Simulation summary

tetragonal ordered Zr₀.₇₅Ti₀.₂₅N (space group P4/mmm); PBE; atomic volume 11.6 A^3/atom
trigonal ordered CdS₀.₇₅Se₀.₂₅ (space group P3m1), P = 8 GPa; PBE; atomic volume 23.9 A^3/atom
cubic germanium telluride; PBE (remark: doubtful: it includes the strain energy of another functional's geometry); formation enthalpy -0.06 eV per atom; vs measured: GeTe (R3m): formation enthalpy -7.8 kcal/mol, or -0.169 eV/atom (298 K)
inverse spinel MgGa2O4 (space group Imma), +2.25% uniaxial strain along [001]; PET-OMAD-S (machine-learned potential); strain energy per atom 2.968 meV atom⁻¹; uniaxial tensile stress (negative in compression) 4.081 GPa
hexagonal cobalt monogermanide (space group P6₃/mmc); LDA; average DOS within approximately ±0.2 eV of the Fermi level 0.903 states/eV per atom; ΔE (vs. C2/m phase) 515.7 meV atom⁻¹
rhombohedral ordered Ga₀.₅Al₀.₅N (space group R3m), (112̄0) plane strained biaxially by +3%; LDA; calculated smallest direct gap 2.304 eV
hexagonal V₂SiN₂S₂ (space group P6̄m2), (0001) plane strained biaxially by -0.8%; PBE; out-of-plane strain normal to (0001) 0.300 %
NiAs-type magnesium selenide; WC; relative energy vs. the sphalerite-type polymorph -42.06 meV atom⁻¹
SnGeO2 (space group I4mm); rev-vdW-DF2; atomic volume 16.2 A^3/atom
hexagonal Cs₃AuTe (cesium gold telluride) (space group P6₃/mmc), P = 4 GPa; HSE06@PBE; calculated smallest direct gap 0.896 eV
PbZnTe₂ (lead zinc telluride), 2D sheet, in-plane ε_xx = ε_yy = -0.5%; AM05; wavenumber of the lowest-lying optical phonon at the Brillouin zone centre (negative if imaginary) 20.02 cm⁻¹
cubic BeY₃PS₄ (space group P4̄3m); PBE; calculated smallest direct gap 1.729 eV
GeSi2O6 (space group C222), +1% biaxial strain in the (100) plane; rigid-ion Morse (force field); atomic volume 15.0 A^3/atom
orthorhombic HfTaGeO₆ (space group Imm2); PET-OMat-S (machine-learned potential); atomic volume 10.5 A^3/atom
Zr₂CSn MAX phase, (0001) plane strained biaxially by +0.75%; r²SCAN; a-axis length 3.405 Å; c 14.56 Å; theoretical density 7.115 g/cm^3; mean nearest-neighbour distance 2.518 Å; minimum distance from C to its nearest neighbors 2.323 Å; maximum distance from C to its first-shell neighbors 2.323 Å; vs measured: unstrained Zr2CSn (211 MAX phase, P63/mmc): a = 3.358, c = 14.57 Å, density 7.16 g/cm³ (theoretical density from lattice parameters)
rhombohedral HgPtF₆ (mercury platinum fluoride) (space group R3̄m); GW (G0W0@PBE); calculated smallest direct gap 3.782 eV
monoclinic ordered MgGe₀.₅Si₀.₅N₂ (space group Pc), P = 10 GPa; PBEsol; maximum distance from Mg to its first-shell neighbors 2.066 Å; change in cell volume -5.268 %
cubic perovskite barium zirconate, (001) plane strained biaxially by -1.5%; r²SCAN; m_e* 0.50 mₑ
tetragonal CaPbW₂O₈ (calcium lead tungsten oxide) (space group I4̄), P = 15 GPa; MACE-MPA-0 (machine-learned potential); atomic volume 12.7 A^3/atom
tetragonal La₂Rh₂Cd intermetallic (space group P4/mbm); RPBE; atomic volume 24.3 A^3/atom
trigonal Pb₂MgSe₃ (lead magnesium selenide) (space group P3̄m1); PET-MAD-S 1.6 (machine-learned potential); bulk modulus B 53 GPa
Na2PtO2 (space group Immm), -1.2% biaxial strain in the (001) plane; PET-OMAD-S (machine-learned potential); strain energy per atom 1.573 meV atom⁻¹; average in-plane stress (tensile positive) -1.738 GPa
tetragonal KLaSn₂O₆ (potassium lanthanum tin oxide) (space group I4̄2m); PBE+D3 (remark: doubtful); reciprocal of the direction-averaged inverse hole effective mass 1.427 mₑ
monoclinic ordered Ga₀.₅Al₀.₅As (space group Cm), (100) plane strained biaxially by +1.6%; GFN1-xTB (tight binding); strain energy per atom 4.654 meV atom⁻¹; average in-plane stress (tensile positive) 1.980 GPa
La3Ta2N3O4 (space group I-4m2); r²SCAN; atomic volume 14.1 A^3/atom
natroxalate (NaCO₂), uniaxially strained by +0.5% along [010]; PET-OMAD-S (machine-learned potential); atomic volume 11.9 A^3/atom; vs measured: unstrained NaCO2 (P21/c): volume 11.71 Å³/atom (140 K, diffraction)
TaHfN (space group P4/nmm); r²SCAN (remark: doubtful: it includes the strain energy of another functional's geometry); formation enthalpy -0.83 eV per atom
hexagonal scandium oxysulfide (space group P6₃/mmc), uniaxially strained by +1% along [11̄00]; PBEsol; static ε_r 17.1
ZrTe2 (space group P-3m1), -2% biaxial strain in the (0001) plane; LDA; atomic volume 27.4 A^3/atom
tetragonal Ba₃ZrHf₂O₉ (barium zirconium hafnium oxide) (space group P4/mmm), uniaxially strained by -3% along [001]; HSE06@PBE; calculated band gap 5.14 eV
ordered W₀.₅Mo₀.₅Te₂, 2D sheet, in-plane ε_xx = ε_yy = +2.4%; PET-MAD-S 1.6 (machine-learned potential) (remark: without LO-TO splitting); highest Γ-point phonon frequency 273 cm⁻¹
hexagonal ordered Sc₀.₅In₀.₅N (space group P6̄m2); PBEsol; atomic volume 13.9 A^3/atom